HSEsol run on CuMnO2 in P-1 finished: largest atomic spin magnetic moment = 3.751 μB [experiment: ordered moment 3.03 μB (triclinic low-temperature crednerite (C-1 setting), for Mn, 4 K, neutron powder diffraction)]
r²SCAN run on HfNiGe2 (hafnium nickel germanide) in #31, (100) biaxial strain, ε = -1.5% finished: volume = 15.7 Å³/atom
r²SCAN run on Cu2PbS2Te in #44 (remark: doubtful: it relaxed to a cell whose proportions differ from the given one's by over 8%) finished: electronic density of states near the Fermi level (within about 0.2 eV) = 0.772 states/eV per atom
rev-vdW-DF2 run on Ba2N in R-3m finished: volume = 33.8 Å³/atom [experiment: volume 35.03 Å³/atom (293 K, diffraction)]
r²SCAN run on Ba2PdS in R-3m finished: polycrystalline shear modulus in the Voigt-Reuss-Hill approximation = 19.55 GPa, E_Hill = 49.85 GPa, c11 = 60.77 GPa, c12 = 21.15 GPa, c13 = 27.03 GPa
HSE run on Be2Cd3SSe4 in #44 finished: calculated Eg (direct) = 2.432 eV
r²SCAN run on In-Ga compound InGa2 in #139, uniaxial strain ∥ [100]: +2% finished: lattice constant c = 12.48 angstrom, density = 6.755 g/cm^3, average nearest-neighbor distance = 2.950 angstrom, distance from indium to the closest atom in its first coordination shell = 3.126 angstrom, distance from In to its farthest first-shell neighbor = 3.204 angstrom
r²SCAN+rVV10 run on BaCa3O4 (barium calcium oxide) in #65 finished: calculated Eg (direct) = 3.276 eV